{"compound": "In3P2As", "space_group": "No. 156", "system": "(11-20) slab, 4.2 Å film", "method": "HSE06@PBE", "calculated E_gap [eV]": 2.34}
{"compound": "PAsO4", "space_group": "No. 62", "system": "sheet, 2 layers", "method": "PBE+D3(BJ)", "calculated E_gap [eV]": 4.13}
{"compound": "ordered Ge0.5Si0.5O2", "space_group": "No. 4", "system": "(001) slab, 7.1 Å film", "method": "HSE06@PBE", "calculated E_gap [eV]": 4.78}
{"compound": "SnSeS", "space_group": "Imma", "system": "(110) surface, 5.3 Å film", "method": "DFT (PBEsol)", "calculated E_gap [eV]": 0.98, "experimental value": "SnSeS (alloy, P-3m1): band gap 1.59 eV (nanostructure, diffuse reflectance)"}
{"compound": "Pt3Te3SeS2", "space_group": "No. 146", "method": "DFT (PBEsol)", "calculated E_gap [eV]": 0.00}
{"compound": "CdO", "system": "(10-10) film, about 12 Å thick, with Ni for the outermost Cd", "method": "DFT (r2SCAN)", "calculated E_gap [eV]": 0.27}
{"compound": "Ga2AlAs3", "space_group": "P3m1", "system": "(11-20) surface, 8.1 Å film", "method": "DFT (PBE)", "calculated E_gap [eV]": 1.12}
{"compound": "Ge2Bi2Te5", "space_group": "No. 8", "method": "hybrid DFT (HSE06)", "calculated E_gap [eV]": 0.43}